First-principles data

MgCdZn2O4 in P-42m, Bi-for-Mg substitution, sublattice concentration 1/4 by HSE => computed width of the largest electronic gap close to EF 2.272 eV, computed energy of the lowest unoccupied state relative to the highest occupied state 0.000 eV
TiGa3O6 in R3 by MACE-MPA-0 (machine-learned potential) => polycrystalline transverse sound velocity 3.499 km s⁻¹, Debye temperature (elastic) 536.7 K
BaMg2Ga6 in Immm, (100) facet, t_film = 8.6 Å by TM (remark: doubtful: it includes the strain energy of another functional's geometry) => surface energy per unit area 0.9 J/m²
SnGe2Si3C2 in Cm by TM (remark: doubtful: it includes the strain energy of another functional's geometry) => E_form 0.5 eV atom⁻¹
TaAu4 in I4/mmm, (110) facet, t_film = 8.2 Å by HSE12s => WF 4.6 eV
TaNb2Si6 in C222 by GGA-PBEsol => E_form -0.6 eV atom⁻¹
TiRhCuAl in F-43m, Ga substituting for Al, 1 in 8 by SevenNet-0 (machine-learned potential) => energy of substitution 0.4 eV
Zn2SnGeAs4 in I-4, (100) facet, t_film = 8.6 Å by r²SCAN => computed minimum vertical band gap 0.596 eV
open-framework silicon (Si24) in Cmcm, substitutional Co (site 1 of 3), sublattice concentration 1/60 by HSE => energy of substitution 2.1 eV
CsUAgSe3 in Cmcm, (110) facet, t_film = 4.0 Å by HSE => computed band gap 2.1 eV
RbBrCl2 in R-3m, neutral Cl vacancy defect, vs. pure elements, 48 atoms/cell by WC => E_form 1.4 eV
C15 ScAl2 in Fd-3m by r²SCAN => lattice parameter a 7.555 Å [lab value: a = 7.58 Å (powder XRD)]
CaMg2S3 in Immm, neutral Mg vacancy, 30-atom cell, from the pure elements by r²SCAN => E_form 6.1 eV
AgP2BiS6 in P-1, Zr substituting for Bi, 1 in 4 by r²SCAN => lattice parameter a 6.434 Å, b-axis lattice constant 7.204 Å, c lattice constant 9.706 Å, average of the 7 shortest interatomic distances from the doping site 2.758 Å, change in average atomic volume -3.250 %
BiSeO in I4/mmm, P-for-Se substitution, sublattice concentration 1/10 by GGA-PBEsol (remark: doubtful: the moment doesn't fit the electron count, so bands are partly filled on this k-mesh) => total spin magnetic moment of the cell 0.886 μ_B, maximum local spin moment 0.141 μ_B
Pd3Cu13 in Amm2, neutral interstitial B, 32-atom host supercell, Pd-rich regime by optB88-vdW (remark: doubtful: it includes the strain energy of another functional's geometry) => E_form 1.3 eV
magnesium boron nitride (Mg3BN3) in P63/m, neutral B self-interstitial, vs. pure elements, 28 atoms/cell by GGA-PBEsol => E_form 3.8 eV
MgPb4Se5 in C2/m, neutral antisite Mg on the Pb sublattice (site 1 of 2), vs. pure elements, 30 atoms/cell by r²SCAN-L (remark: doubtful: it includes the strain energy of another functional's geometry) => E_form -1.2 eV
LaNiO3 in C2/c by PBEsol+DMFT => largest screened d-shell local moment in the paramagnetic phase 0.533 μ_B, maximum instantaneous local moment of a d shell 1.337 μ_B, m*/m_band 2.581
spinel magnesium orthogermanate, Cu-for-Ge substitution, Cu doping level: 25% by PBEsol+SOC => computed width of the largest electronic gap close to EF 2.331 eV, computed energy of the lowest unoccupied state relative to the highest occupied state 0.000 eV [lab value: Mg2GeO4 (spinel, Fd-3m): optical gap 5.1 eV (film, spectroscopic ellipsometry)]
Mg4AgIn5 in P4/mmm by HSE => near-Fermi-level density of states (DOS, window half-width ≈ 0.2 eV) 0.300 states/eV per atom
Cr2Si2O7 in C2/m by GGA-PBEsol (remark: not the ground state) => computed width of the largest electronic gap close to EF 1.071 eV, computed energy of the lowest unoccupied state relative to the highest occupied state 1.071 eV
Ba2Sr3Ga5Sn in P-6m2, neutral Ga vacancy (3-fold site), 33-atom cell by GGA-PBEsol => mean outward relaxation of the nearest neighbours around the defect -0.130 Å, maximum host-atom displacement Δr_max 0.138 Å
AgZnGaS3 in Cm, (010) facet, t_film = 7.6 Å by HISS => conduction band minimum below the vacuum level 3.4 eV